Simulation summary

| Crystal | Space group | Theory | Result | experimental value |
|---|---|---|---|---|
| CrTi2O5 | P2/m | r²SCAN+U | largest atomic moment 3.14 μB; magnetisation 0.00 T; lead of parallel spins over the best other order -137 meV per magnetic atom | - |
| cubic DyMg3 | Fm-3m, no. 225 | DFT-PBE | shear modulus 25 GPa; Young's modulus 62 GPa | - |
| Cs2Al2Sb2O7 | P-3m1 | DFT-r2SCAN | volume 19.6 Å³ per atom | - |
| Fe2RuSi2 | C2/m | DFT-PBE | magnetic moment 0.41 μB per atom | - |
| rhombohedral K4Al6O11 | R3, no. 146 | DFT-r2SCAN | volume 11.8 Å³ per atom | - |
| cubic Ba3Zr2Os2O12 | Pn-3m, no. 224 | DFT-r2SCAN | largest atomic moment 1.28 μB; magnetisation 0.00 T; lead of parallel spins over the best other order -120.3 meV per magnetic atom | - |
| Mg(ClO4)2 | P-3 | DFT-r2SCAN | volume 13.5 Å³ per atom | Mg(ClO4)2 (P21/c): volume 12.82 Å³/atom (296 K, diffraction) |
| orthorhombic Sr2Si | Pnma, no. 62 | the RPA on formation and cohesion (on PBEsol's orbitals) | cohesive energy by the RPA 2.87 eV per atom; formation energy by the RPA -0.42 eV per atom | formation enthalpy -119.1 kJ/mol (powder, 298 K, Knudsen effusion mass spectrometry and weight loss) |
| chalcopyrite ZnSnP2 | I-42d, no. 122 | DFT-r2SCAN | electronic permittivity by r2SCAN 10.50 | electronic permittivity 8.08 (chalcopyrite, 300 K) |
| trigonal BiAsO4 | P3121, no. 152 | DFT-PBE | energy above competing phases 4 meV/atom | - |
| Cd2GeSiP4 | I-4 | DFT-r2SCAN | volume 21.8 Å³ per atom | - |
| MgNi2O4 | I41/amd | r²SCAN+U | density 4.90 g/cm³ | - |
| cubic Li2AuGe | F-43m, no. 216 | DFT-r2SCAN | magnetic moment 0.00 μB per atom | - |
| hexagonal LiMo3S3 | P63/m, no. 176 | DFT-r2SCAN | magnetic moment 0.00 μB per atom | - |
| Ti3Cr3SiP2 | P-62m | DFT-r2SCAN | bulk modulus 155 GPa | - |
| rhombohedral Cs3Au3Bi2 | R-3m, no. 166 | DD-r²SCANH with spin-orbit coupling | calculated band gap 1.55 eV | - |
| monoclinic CsBeSbF6 | P21, no. 4 | DFT-r2SCAN | magnetic moment 0.00 μB per atom | - |
| tetragonal Cs2PtI4Cl2 | I4/mmm, no. 139 | r²SCAN+rVV10 | density 5.13 g/cm³; cohesive energy 2.94 eV/atom | - |
| Fe2O3 | C2/c | DFT-PBE | density 3.06 g/cm³; energy above competing phases 26 meV/atom; cohesive energy 5.10 eV/atom | Fe2O3 (R-3c): cohesive energy 2403.8 kJ/mol (atomization enthalpy from thermochemical formation enthalpies); Fe2O3 (hematite, R-3c): density 5.27 g/cm³ (298 K) |
| orthorhombic Rb2CoCl4 | Pnma, no. 62 | r²SCAN+U+rVV10 | density 3.01 g/cm³; energy above competing phases 0 meV/atom | - |
| orthorhombic LiMnCrO4 | Pmc21, no. 26 | r²SCAN+U | magnetic moment 0.00 μB per atom | - |
| Pb2CdF6 | P-62m | PBE0 | formation energy -2.33 eV per atom | - |
| orthorhombic VF3 | Pnma, no. 62 | r²SCAN+U | formation energy -3.19 eV per atom | VF3 (R-3c): formation enthalpy -1263 kJ/mol, or -3.272 eV/atom (quoted experimental enthalpy) |
| monoclinic K2V4O11 | C2, no. 5 | DFT-r2SCAN | formation energy -2.46 eV per atom | - |